{"compound": "monoclinic KClO3", "space_group": "P21/m", "method": "DFT-HSE06", "atomic volume [Å³ per atom]": 18.2, "experimental value": "volume 17.05 Å³/atom (diffraction)"}
{"compound": "alpha-B6O", "method": "DFT-PBEsol", "modulus of elasticity in shear (isotropic) [GPa]": 207, "Young's modulus of a randomly oriented polycrystal [GPa]": 479, "isotropic transverse contraction ratio": 0.158, "elastic constant C11 [GPa]": 593, "elastic constant C12 [GPa]": 133, "elastic constant C13 [GPa]": 53.8, "experimental value": "shear modulus 198 GPa (ceramic, 298 K, with <1% B2O3, extrapolated to zero porosity), Young's modulus 484 GPa (polycrystal, 99% dense, pulse-echo ultrasound)"}
{"compound": "galena (PbS)", "method": "revPBE+D3", "elastic constant C33 [GPa]": 149, "elastic constant C44 [GPa]": 18.1, "elastic constant C66 [GPa]": 18.1, "experimental value": "C44 24.8 GPa (cubic)"}
{"compound": "rock-salt LaTe", "space_group": "Fm-3m", "method": "BEEF-vdW", "cell length a [Å]": 6.522, "experimental value": "a = 6.409 Å (NaCl type)"}
{"compound": "La2ZrS5", "space_group": "Pnma", "system": "using the r²SCAN-relaxed structure", "method": "CAM-B3LYP", "calculated electronic band gap [eV]": 4.65}
{"compound": "BeAl2O4", "space_group": "Pnma", "method": "vdW-DF3-opt2", "atomic volume [Å³ per atom]": 8.2, "experimental value": "volume 8.14 Å³/atom (diffraction)"}
{"compound": "NaCl-type YbSe", "method": "r2SCAN+rVV10, corrected for spin-orbit coupling", "formation energy from the elements [eV per atom]": -2.27, "experimental value": "formation enthalpy -2.3004 eV/atom (298 K)"}
{"compound": "orthorhombic Ba2SiO4", "space_group": "Pnma", "method": "DFT-HSE06", "formation energy from the elements [eV per atom]": -3.09, "experimental value": "formation enthalpy -544.8 kcal/mol"}
{"compound": "CuInTe2", "space_group": "I-42d", "method": "revTPSS", "bulk modulus K [GPa]": 48, "experimental value": "bulk modulus 45.4 GPa"}
{"compound": "θ-Fe3C", "method": "DFT-r2SCAN", "spin moment at the Fe site [μB]": 2.45}
{"compound": "graphite (C)", "space_group": "P63/mmc", "method": "r2SCAN+rVV10", "cell length a [Å]": 2.455, "c [Å]": 6.679, "experimental value": "a = 2.46, c = 6.7 Å (graphite, 300 K)"}
{"compound": "fluorite CeO2", "method": "BLYP", "static dielectric constant κ": 32.9, "experimental value": "static permittivity 21"}